Simulation summary

Heusler AlAu2Sc by PBEsol (remark: without LO-TO splitting) => top optical phonon 237 cm-1
GaInScN3 (space group No. 156) by PBEsol (remark: without LO-TO splitting) => top optical phonon 619 cm-1
AlGaIn2Sb4 (space group No. 111) by LDA (remark: without LO-TO splitting) => top optical phonon 305 cm-1
MgSrGe (space group No. 187) by PET-OMat-S (machine-learned potential) (remark: without LO-TO splitting) => top optical phonon 275 cm-1
AlBNP (space group P3m1), at 8 GPa by PBEsol (remark: without LO-TO splitting) => top optical phonon 897 cm-1
griceite (lithium fluoride), at 20 GPa by PBEsol (remark: without LO-TO splitting) => top optical phonon 476 cm-1; vs expt.: LiF (Fm-3m) at ambient pressure: highest zone-centre phonon 305.2 cm⁻¹
ZnCdSe2 (space group No. 160) by PBEsol (remark: without LO-TO splitting) => top optical phonon 211 cm-1
HfZr3N4 (space group P4/mmm) by PET-OMat-S (machine-learned potential) (remark: without LO-TO splitting) => top optical phonon 484 cm-1
Al2PN (space group No. 115) by PBEsol (remark: without LO-TO splitting) => top optical phonon 531 cm-1
strontium hydride (space group No. 225) by PBEsol (remark: without LO-TO splitting) => top optical phonon 859 cm-1
rock-salt TiB (space group Fm-3m) by PET-OMAD-S (machine-learned potential) (remark: without LO-TO splitting) => top optical phonon 545 cm-1
Al2GaScN4 (space group No. 111), +2.4% biaxial strain in the (001) plane by MACE-MPA-0 (machine-learned potential) (remark: without LO-TO splitting) => top optical phonon 678 cm-1